DFT results

titanium vanadium oxide (TiVO4) (I-4m2) by vdW-DF → enthalpy of formation -2.98 eV per atom
Y-Nb compound YNb (Cm) by LDA (remark: doubtful: it includes the strain energy of another functional's geometry) → enthalpy of formation 0.33 eV per atom
KCl (F-43m) by PBE → enthalpy of formation -1.89 eV per atom; vs expt.: KCl (Fm-3m): formation enthalpy = -436.75 kJ/mol (298.15 K)
Zn3SSe2 (P3m1) by LDA (remark: doubtful: it includes the strain energy of another functional's geometry) → enthalpy of formation -0.73 eV per atom
CdZn4S5 (I-4m2) by PBE+D3 (remark: doubtful: it includes the strain energy of another functional's geometry) → enthalpy of formation -0.86 eV per atom
PbSiCSn (R3m) by LDA → enthalpy of formation 0.48 eV per atom
TaMoC2 (P4/mmm) by PBE → enthalpy of formation -0.26 eV per atom
Ti-Cu compound TiCu (P-6m2) by PBEsol → enthalpy of formation 0.10 eV per atom; vs expt.: TiCu (P4/nmm): formation enthalpy = -19.2 kJ/mol (powder, high-temperature calorimetry)
zinc-blende ZnS (F-43m) by PBEsol → enthalpy of formation -0.83 eV per atom; vs expt.: formation enthalpy = -206 kJ/mol (zincblende, 298.15 K)
C11b Cr2Al by PBEsol → enthalpy of formation -0.12 eV per atom; vs expt.: formation enthalpy = -32.7 kJ/mol (C11)
Si2CGe (P-4m2) by r2SCAN → enthalpy of formation 0.29 eV per atom
rubidium magnesium scandium arsenide (RbMg4ScAs4) (P2/m) by r2SCAN+rVV10 (remark: doubtful: it includes the strain energy of another functional's geometry) → enthalpy of formation -0.84 eV per atom
As2SiO5 (Cmc21) by LDA → enthalpy of formation -1.98 eV per atom
gallium phosphide (P-6m2) by LDA → enthalpy of formation 0.07 eV per atom; vs expt.: GaP (F-43m): formation enthalpy = -100 kJ/mol (298 K, thermochemical tables)
Hf-Ni-Al compound HfNiAl (P-62m) by PET-OMat-S (machine-learned potential) → enthalpy of formation -0.64 eV per atom
CaGa2 (P63/mmc) by optB88-vdW → enthalpy of formation -0.57 eV per atom; vs expt.: formation enthalpy = -116 kJ/mol (give or take 0.05, at 298 K, by liquid-gallium solution calorimetry)
TiNbRu2 (P4/mmm) by revPBE → enthalpy of formation -0.49 eV per atom
Cs2YAsSe (P-6m2) by SevenNet-l3i5+D3(BJ) (machine-learned potential) → enthalpy of formation -0.68 eV per atom
SnSeO5 (Pnma) by WC (remark: doubtful: it includes the strain energy of another functional's geometry) → enthalpy of formation -0.46 eV per atom
hafnium tungsten nitride (HfWN2) (P-6m2) by PW91 (remark: doubtful: it includes the strain energy of another functional's geometry) → enthalpy of formation -0.98 eV per atom
gadolinium platinum germanide (Gd3PtGe2) (Pnma) by PBE+U → enthalpy of formation -0.93 eV per atom
PdCd3 (Pm-3m) by PET-MAD-S 1.6 (machine-learned potential) → enthalpy of formation -0.24 eV per atom
PtNiGeSi (Pm) by PBE → enthalpy of formation -0.49 eV per atom
strontium rhodium niobium oxide (Sr4RhNbO8) (C2/m) by PBEsol → enthalpy of formation -2.60 eV per atom